Calculated properties

At the HSE06 level, ScAgCd2 (Fm-3m) shows a theoretical band gap of 0.0 eV.

According to r2SCAN0, wurtzite cadmium selenide (-1% isotropic strain within the (10-10) plane) has a theoretical band gap of 2.5 eV. In experiments on unstrained CdSe (hexagonal, P63mc), the band gap is 1.75 eV.

According to M06-2X, wurtzite indium antimonide has a theoretical band gap of 2.8 eV. In the lab, InSb (zincblende, F-43m) shows a band gap of 0.17 eV (300 K).

At the PBEsol level, Al<sub>2</sub>AsSb (No. 160) (+0.5% [11-20] uniaxial strain) shows an energy relative to the unstrained cell of 0.166 meV/atom and a uniaxial stress, positive in tension of 0.431 GPa.

According to HISS+SOC, MgPb<sub>2</sub>Se<sub>3</sub> (No. 164) has a volume of 26 Å³/atom.

At the r2SCAN level, La2SnSe (P4/mmm) shows a volume of 32 Å³/atom.

At the PBEsol level, C<sub>2</sub>CuGeHf<sub>4</sub> (No. 187) shows a lowest optical phonon at the zone centre (negative if imaginary) of 40.70 cm⁻¹.

At the r2SCAN level, CuPN2 (I-42d) shows a lattice constant a of 4.460 Å, a lattice constant c of 7.671 Å, a density of 5.334 g/cm³, a mean distance to the nearest neighbour of 1.757 Å, a shortest distance from P to its first shell of neighbours of 1.643 Å and a longest distance from P to its first shell of neighbours of 1.643 Å. As measured, it has a = 4.503, c = 7.616 Å (powder X-ray diffraction).